Formula  Symmetry  Case  Method  Result  measured
orthorhombic HoErReB6  Pbam  (2 3 1) slab  r2SCAN+rVV10  work function φ 3.80 eV  -
Y2NiSi3  Fmmm  -  DFT (r2SCAN)  mass density 4.81 g/cm³; decomposition energy ΔEd (compound minus competing phases) -24 meV/atom; cohesive energy per atom 5.39 eV per atom; N(EF) 0.43 per eV per atom  -
tetragonal LiCd2AlTe4  I-42m  -  r2SCAN+rVV10  shear modulus 14 GPa; Young's modulus 37 GPa  -
orthorhombic Tm2Pt  Pnma  -  DFT (r2SCAN)  ΔHf -1.11 eV per atom  -
orthorhombic LaBO3  Pnma  -  DFT (r2SCAN)  volume per atom 12.4 Å3/atom  volume = 12.52 Å³/atom (diffraction)
orthorhombic Li2FeCrO4  Imma  -  r2SCAN+U  volume per atom 8.9 Å3/atom  -
monoclinic Nd2IrAg  P21/m  -  DFT (r2SCAN)  mass density 9.64 g/cm³; decomposition energy ΔEd (compound minus competing phases) -21 meV/atom; N(EF) 0.65 per eV per atom  -
rhombohedral ordered Mg0.8Hg0.2S  R3m  -  hybrid DFT (HSE06)  net magnetic moment μ 0.00 μ_B/atom  -
CdSiP2  Pna21  -  DFT (r2SCAN)  ΔHf -0.29 eV per atom  CdSiP2 (I-42d): formation enthalpy = -108.8 kJ/mol
Sc8Zr4ReCo2InSi2  Immm  -  DFT (r2SCAN)  mean energy for a set of vacant lattice sites 2.34 eV  -
rhombohedral Ca3Ga2As2S2  R-3m  missing sulfur atom  r2SCAN, against HSE06's band edges  donor level below the CBM 0.81 eV; deepest defect level measured from the nearest band edge 0.59 eV  -
cubic LuAlO3  Ia-3  -  an estimate of Ce³⁺'s light (r2SCAN+U ΔSCF and a learned potential's force constants, scaled to measurement)  estimated Ce³⁺ 5d→4f emission energy 2.45 eV  -